Computed values

PBE gives lanthanum copper oxytelluride (LaCuOTe) (space group P4/nmm) (+6.75% [110]/[001] shear strain) a calculated bandgap of 1.26 eV. Experimentally, unstrained LaCuOTe (P4/nmm) has a band gap of 2.31 eV (298 K, bulk sample).

AM05 predicts that BaPbTi2O6 (space group Pmm2) (remark: doubtful: it relaxed to a cell whose proportions differ from the given one's by over 8%) has a calculated bandgap of 2.01 eV.

PBE predicts that Mn2OSe (space group R-3m) has a calculated bandgap of 0.00 eV.

PW91 predicts that Hf3TiO8 (space group Cmmm) has a calculated bandgap of 1.74 eV.

AM05 predicts that Ti2NbVN4 (space group Pmmm) (-3% isotropic strain within the (001) plane) has a calculated bandgap of 0.00 eV.

vdW-DF-cx gives B2 TaMo (+1.5% isotropic strain within the (111) plane) a calculated bandgap of 0.00 eV.

HSE06 gives In6PAs5 (space group P3m1) a calculated bandgap of 0.56 eV.

PBEsol gives α-Si3N4 (space group P31c) a calculated bandgap of 4.52 eV. In the lab, it shows an optical gap of 5.6 eV (powder, diffuse reflectance edge).

PBE0@PBE predicts that sodium orthostannate (Na4SnO4) (space group P-1) (-2% [001] uniaxial strain) has a calculated bandgap of 4.40 eV.

PBEsol predicts that Zn7S6Se (space group Imm2) (-1.5% (001) biaxial strain, out-of-plane dimension fixed) has a calculated bandgap of 1.87 eV.

PBEsol gives 2H-carborundum (+1.5% (0001) biaxial strain, out-of-plane dimension fixed) a calculated bandgap of 2.26 eV. As measured, unstrained SiC (2H, P63mc) has a band gap of 3.2 eV.

optB88-vdW predicts that WMoS4 (space group P-6m2) (-1% isotropic strain within the (0001) plane) has a calculated bandgap of 0.83 eV. In experiments on unstrained WMoS4 (alloy, P63/mmc), the band gap is 1.4 eV (photoluminescence at ambient conditions).

HSE06@PBE gives Zn2Hg2S3Se (space group Pmm2) (-0.8% uniaxial strain along [100]) a calculated bandgap of 1.20 eV.

PBEsol gives Mg5ZnO6 (space group P31m) (+3% isotropic strain within the (10-10) plane) a calculated bandgap of 2.72 eV.

HSE06@PBE predicts that lutetium orthoniobate (LuNbO4) (space group P2/c) (+0.75% isotropic strain within the (001) plane) has a calculated bandgap of 5.45 eV.

PBEsol gives HfZrSi2O8 (space group I-4m2) (+1% isotropic strain within the (110) plane) a calculated bandgap of 4.69 eV.